compound, symmetry, system, experiment, functional, remark, result
orthorhombic chromium monoboride, -, -, "band gap 0 eV (orthorhombic, Bf type, metallic, no gap)", HSE06, -, computed band-gap energy 0.00 eV
molybdenum(VI) oxide-II, "P21/m, No. 11", uniaxial strain ε = +0.75% along [001], "unstrained MoO3 (Pnma): highest zone-centre phonon 996 cm⁻¹ (298 K, b_u Mo-O1 stretch, infrared spectroscopy)", r2SCAN+rVV10, without LO-TO splitting, highest-frequency Γ mode without LO–TO splitting 1049 cm^-1
scandium hafnium cadmium carbide (Sc2HfCdC), "P4/mmm, No. 123", -, -, HSE06, without LO-TO splitting, highest-frequency Γ mode without LO–TO splitting 489 cm^-1
ordered Mo1.5W1.5Pt, "R32, No. 155", with the lattice vectors of Ta3Mo3Pt2, -, PBEsol, -, lowest zone-center optical phonon frequency (negative if imaginary) 78.73 cm^-1
AuIn2, C2/c, -, AuIn2 (Fm-3m): volume 22.91 Å³/atom (diffraction), r2SCAN, -, mean atomic volume 22.2 Å^3/atom
triiron silicide, "Fm-3m, No. 225", uniaxial strain ε = -0.8% along [001], "unstrained Fe3Si (Fm-3m): band gap 0 eV (metallic, no gap)", r2SCAN, -, computed band-gap energy 0.00 eV
intermetallic MoPt3Cu2, "P4/mmm, No. 123", -, -, EAM (force field), -, lowest zone-center optical phonon frequency (negative if imaginary) 55.66 cm^-1
intermetallic ZrCuSn, "P63mc, No. 186", -, -, HISS, -, DOS within ~0.2 eV of EF 0.342 states/eV per atom